| Compound | Space group | Case | lab value | Method | Mean atomic volume [Å³/atom] |
|---|---|---|---|---|---|
| β-Ga2O3 | C2/m | -1% uniaxial strain along [010] | unstrained Ga2O3 (C2/m): volume = 10.44 Å³/atom (273 K, diffraction) | GFN1-xTB (tight binding) | 11.1 |